FeSeO4 [Cmcm]
functional: HSE06 hybrid DFT
remark: not the ground state; doubtful: it relaxed to a cell whose proportions differ from the given one's by over 8%
volume: 11.4 Å3/atom

Pd3Si4 [R-3m]
functional: r2SCAN meta-GGA
volume: 15.8 Å3/atom

chalcostibite CuSbS2 [Pnma]
functional: HSE06 hybrid DFT
volume: 21.0 Å3/atom
observed: volume = 20.69 Å³/atom (diffraction)

TiNbPt3Al3 [Pmm2]
functional: vdW-DF3-opt2
volume: 15.4 Å3/atom

Ba2SrIn2As4 [C2/m], ε_biax = +2.4% in the (001) plane
functional: PET-OMat-S (machine-learned potential)
volume: 32.0 Å3/atom

Sn3Pb2Si3 [P3m1], at 1 gigapascals
functional: MS2
volume: 29.9 Å3/atom

Zr2Al3Ga [Fmmm]
functional: MACE-MPA-0 (machine-learned potential)
volume: 17.6 Å3/atom

Sr2AgO2Cl [R-3m]
functional: r2SCAN meta-GGA
volume: 22.3 Å3/atom

Ag7Pb [Fm-3m]
functional: PET-OMat-S (machine-learned potential)
volume: 19.2 Å3/atom

cinnabar-type HgSe [P3_221]
functional: DFT-LDA
volume: 24.2 Å3/atom
observed: HgSe (F-43m): volume = 28.07 Å³/atom (diffraction)

Mg2In3MnS8 [R-3m]
functional: MS2
volume: 21.6 Å3/atom

Hf5Se3S [Cm]
functional: MACE-MPA-0 (machine-learned potential)
volume: 21.3 Å3/atom

Y6Al2CN [P4/mmm]
functional: OFR2
volume: 22.1 Å3/atom

FeCo3 [Pmmn], at 7.5 gigapascals
functional: SevenNet-l3i5 (machine-learned potential)
volume: 10.1 Å3/atom

Be2Si2P3As [Pm], ordered P1 structure with 50% unlike-atom pairs
functional: PET-OMat-S+D3(BJ) (machine-learned potential)
volume: 16.8 Å3/atom

CaFeSi2 [Cmcm], at 5 gigapascals
functional: MACE-MPA-0 (machine-learned potential)
volume: 16.5 Å3/atom

Sb4SeTe5 [Imm2], at 3 gigapascals
functional: r2SCAN meta-GGA
volume: 29.2 Å3/atom

GaAl5P6 [P31m], under uniaxial strain of +1% in the [11-20] direction
functional: SevenNet-l3i5 (machine-learned potential)
volume: 21.0 Å3/atom

K2SnAs2 [Ibam], under uniaxial strain of -0.8% in the [010] direction
functional: DFT (PBEsol)
volume: 33.2 Å3/atom

HfPd2In [P4/mmm], ε_biax = +1.6% in the (001) plane
functional: MACE-MPA-0 (machine-learned potential)
volume: 18.7 Å3/atom

Sc2InSe [R-3m], +1.5% uniaxial strain along [11-20]
functional: PET-OMat-S (machine-learned potential)
volume: 22.8 Å3/atom

N-Nb2O5 [C2/m]
functional: CHGNet 0.3.0 (machine-learned potential)
volume: 14.8 Å3/atom
observed: Nb2O5 (C2/c): volume = 11.91 Å³/atom (diffraction)

CuIn2BiSe2 [I-4m2]
functional: r2SCAN meta-GGA
volume: 28.9 Å3/atom

La3CuSnSe7 [P6_3], ε_biax = -1% in the (0001) plane
functional: PET-OMAD-S (machine-learned potential)
volume: 25.7 Å3/atom

Mn5CoIn6 [Immm]
functional: HSE06 hybrid DFT
remark: doubtful
volume: 22.0 Å3/atom

Cu2GePbP4 [I-4]
functional: r2SCAN meta-GGA
volume: 20.3 Å3/atom

YZrNO2 [I2_12_12_1], at 8 gigapascals
functional: PET-OMat-S (machine-learned potential)
volume: 12.9 Å3/atom

Sb2PBi [I-42d]
functional: PET-OMAD-S (machine-learned potential)
volume: 25.7 Å3/atom

PbTa2O2F8 [P-1]
functional: rev-vdW-DF2
volume: 16.3 Å3/atom

Mn3Si [Pm-3n]
functional: rev-vdW-DF2
volume: 10.8 Å3/atom
observed: Mn3Si (Fm-3m): volume = 11.67 Å³/atom (diffraction)

Ti2MnPt2CuIn2 [P-4m2]
functional: HSEsol
remark: doubtful: the cell isn't fully relaxed
volume: 15.8 Å3/atom

As2Se3 [C2/m], +2% uniaxial strain along [010]
functional: r2SCAN+D3(BJ)
volume: 24.1 Å3/atom
observed: unstrained As2Se3 (C2/m): volume = 23.13 Å³/atom (diffraction)